Computed values

compound, symmetry, method, volume [Å³/atom], experimental value
Ru2TcY3, P-3m1, r2SCAN, 19.8, -
AcN, Fm-3m, r²SCAN+rVV10, 21.0, -
In2AgTe3I, Cm, r²SCAN+rVV10, 35.5, -
GaNH2, P-3m1, r²SCAN+rVV10, 10.6, -
CaAl2Si2, P-3m1, r2SCAN, 21.0, volume 21.11 Å³/atom (diffraction)
HgLi2SiO4, I-42m, r2SCAN, 11.1, -
Sr2LaNi, Cmcm, r2SCAN, 38.4, -
WNbKO6, Cc, r2SCAN, 15.8, -